Crystal, Space group, Case, Method, V/N [Å3/atom], measured
Ga1 Pt1 Zr4, "I422, tetragonal", -, MS-PBEl, 20.2, -
F6 Pb2 Sr1, "Immm, orthorhombic", -, r2SCAN+rVV10, 16.7, -
In4Al2AsSb5, P3m1, +1% biaxial strain in the (0001) plane, HISS, 31.9, -
Ru2AuGa4, I4/mmm, -, BEEF-vdW, 16.5, -
Al2 As1 In3 Sb4, "R3m, rhombohedral", at 2 GPa, PBEsol, 29.9, -
Cd1 Hg3 S3 Te1, "Pmn2₁, orthorhombic", -, HSEsol, 27.0, -
Au2 La1 Pd1, "R3m, rhombohedral", -, r2SCAN+D3(BJ)-ATM, 22.0, -
InB3Sb4, Cm, -, HSE06, 21.5, -
Pb3 S2 Se2 Zn1, "R3m, rhombohedral", -, SevenNet-0 (machine-learned potential), 26.5, -
HfW3Se7Te, P3m1, -, vdW-DF-cx, 21.6, -
orthorhombic VIr, -, -1% uniaxial strain along [100], SG4, 13.3, unstrained VIr (Cmmm): volume = 13.67 Å³/atom (diffraction)
Li3 Sb1 Se4, "I4̄2m, tetragonal", -, vdW-DF3-opt2, 25.0, -
Ca6 Ga1 In1 O2, "Fm3̄m, cubic", at 4 GPa, HSE06, 21.2, -
Li5HF4, R-3m, +3% biaxial strain in the (0001) plane, PBEsol, 8.5, -
As1 P1 S4 Sc6, "C2/m, monoclinic", -, PET-MAD-S 1.6 (machine-learned potential), 18.4, -
Fe2 In1 Ta1, "Fm3̄m, cubic", -, r2SCAN, 14.0, -